DFT results

[SG4] rocksalt AlN, -2% biaxial strain in the (110) plane: mean atomic volume = 8.0 Å^3/atom; vs experimental value: unstrained AlN (P63mc): volume 10.43 Å³/atom (diffraction)
[LDA] Ti2PdNiZn2In2 [P-4m2]: mean atomic volume = 14.8 Å^3/atom
[r2SCAN+rVV10] SnHgSeTe [P-6m2, no. 187]: mean atomic volume = 35.1 Å^3/atom
[r²SCAN] silver lanthanum titanium oxide (AgLaTiO4) [P4/nmm, no. 129]: mean atomic volume = 13.9 Å^3/atom; vs experimental value: volume 13.31 Å³/atom (diffraction)